Computed values

SOGGA run on TiAu2 (I4/mmm), +0.75% isotropic strain within the (110) plane finished: net magnetic moment = 0.10 μB per atom
GW (G0W0 from r2SCAN) run on C8H9NOS (P-1), at 4.5 GPa finished: calculated smallest direct gap = 5.454 eV
PBEsol run on HgSnBi2 (Fm-3m) finished: density of states within about 0.4 eV of the Fermi level = 0.550 states/eV per atom
PET-OMat-S (machine-learned potential) run on Cd2Hg4Se3Te3 (P3m1) finished: elastic constant C44 = 12.45 GPa, Poisson's ratio (Hill average) = 0.330, longitudinal speed of sound in a polycrystal = 2.862 km/s, transverse speed of sound in a polycrystal = 1.441 km/s, elastic Debye temperature = 149.1 K
PBEsol run on FeMnPt3Ni (P4mm), at 2 GPa (remark: not the ground state) finished: change in volume = -0.946 %
PBEsol run on Zr4CoRh5Sn4 (Pm) finished: net magnetic moment = 0.11 μB per atom
r2SCAN run on MgCd2SSe2 (Imm2) finished: formation energy = -1.03 eV per atom
PBEsol run on Cs2PtF6 (Fm-3m), in the Cs2NiF6 lattice (remark: doubtful; without LO-TO splitting) finished: highest zone-center phonon frequency = 576 cm⁻¹ [experimental value: unstrained Cs2PtF6 (P-3m1): highest zone-centre phonon = 590.7 cm⁻¹ (low-temperature Raman)]
PET-OMAD-S (machine-learned potential) run on K2TeCl4Br2 (I4/mmm) finished: volume = 30.2 Å³ per atom
r2SCAN+D3(BJ)-ATM run on C14H4S12 (P-1), +2.4% biaxial strain in the (010) plane finished: volume = 15.9 Å³ per atom [experimental value: unstrained C14H4S12 (P-1): volume = 15.67 Å³/atom (292 K, diffraction)]
PBEsol+D3(BJ) run on InAl3S4 (P63mc) finished: mean electron effective mass = 0.53 electron masses
HSE06 run on CaCoF5 (Immm) finished: net magnetic moment = 0.00 μB per atom
rev-vdW-DF2 run on ZrSnSe2Te2 (P-3m1), -1.5% isotropic strain within the (0001) plane finished: volume = 28.2 Å³ per atom
optB88-vdW run on SnSeTe (I212121) (remark: doubtful: it relaxed to a cell whose proportions differ from the given one's by over 8%) finished: formation energy = -0.17 eV per atom
r2SCAN+rVV10 run on SnReS4 (C2/m), at 6 GPa finished: volume = 18.2 Å³ per atom
PET-OMat-S (machine-learned potential) run on Sr3CaO (Pm-3m) finished: lowest optical phonon at the zone centre (negative if imaginary) = -108.6 cm⁻¹
MACE-MPA-0 (machine-learned potential) run on W3CrB4 (Imm2) finished: shear modulus (Hill average) = 201.6 GPa, Young's modulus (Hill average) = 505.1 GPa, Poisson's ratio (Hill average) = 0.253, longitudinal speed of sound in a polycrystal = 6.725 km/s, transverse speed of sound in a polycrystal = 3.868 km/s, elastic Debye temperature = 594.3 K
AM05 run on TaIr2Al5 (I4/mmm), on the lattice of TaCo2Al5 finished: density of states within about 0.2 eV of the Fermi level = 0.141 states/eV per atom
PBEsol run on Mg2Ga (Pnma) finished: volume = 19.6 Å³ per atom [experimental value: Mg2Ga (P-62c): volume = 20.15 Å³/atom (diffraction)]
r2SCAN run on RbAuF4 (P4/mmm), at 2.5 GPa finished: lattice constant a = 4.202 Å, lattice constant c = 6.250 Å, density = 5.394 g/cm³, mean distance to the nearest neighbour = 2.218 Å, longest distance from Au to its first shell of neighbours = 2.101 Å, change in volume = -4.470 % [experimental value: RbAuF4 (KBrF4 type, I4/mcm) at ambient pressure: density = 5.25 g/cm³ (powder, X-ray density)]
r2SCAN run on CsMg3ZnPAs2 (Pmm2), -1% isotropic strain within the (010) plane finished: longest distance from Zn to its first shell of neighbours = 3.174 Å, strain normal to the (010) plane = 0.364 %
PBEsol run on Sc5Mn4Pd (P4/mmm) finished: calculated band gap = 0.00 eV
SCAN+rVV10 run on Hf4Zr2InBi2 (Amm2) finished: formation energy = -0.32 eV per atom
PET-OMat-S (machine-learned potential) run on La4PtO8 (Cmmm) finished: volume = 14.7 Å³ per atom